DFT results

Q: What does PBEsol ΔSCF on r²SCAN+rVV10 geometries give for a surface Ru atom (bonded to 6 Al and 4 Ru, and to O and C of the adsorbate; 0.1 Å above the adsorbate-free surface's top heavy atom; one of 2 alike) beside reacted Cr(CO)6 (split into C5CrO5 (on Al and Ru) and CO (on Al and Ru)) on bare RuAl (110) substrate (coverage 1.00 per nm²) (remark: its lab check passed, but had no case like this; other products may be lower)?
A: The Ru 3d5/2 binding energy shift relative to the substrate peak is 0.23 eV.

Task: estimate the PBE0-D3(BJ)//ωB97X-D3(BJ) result for the dipolar dissociation (DD) channel e⁻ + ZnF(NH2) → F⁻ + [Zn(NH2)]⁺ + e⁻ (gas phase) (remark: not checked against measurements).
Answer: 0 K thermochemical threshold energy 10.02 eV

Q: What does RPBE give for Hf2Pd (I4/mmm, no. 139)?
A: The unit cell dimension a is 3.307 Å and the length of lattice vector c is 11.037 Å.
In the lab, Hf2Pd (I4/mmm) shows a = 3.251, c = 11.061 Å (diffraction).

Task: estimate the scalar-relativistic CCSD(T) result for an isolated pair of neutral Si and S atoms (lowest electronic state found, head-on collision, by centre-of-mass energy) (remark: not checked against measurements).
Answer: classical turning point at 1 eV 1.470 Å, classical turning point at 3 eV 1.428 Å, classical turning point at 10 eV 1.324 Å, classical turning point at 30 eV 1.153 Å, classical turning point at 100 eV 0.875 Å and classical turning point at 300 eV 0.624 Å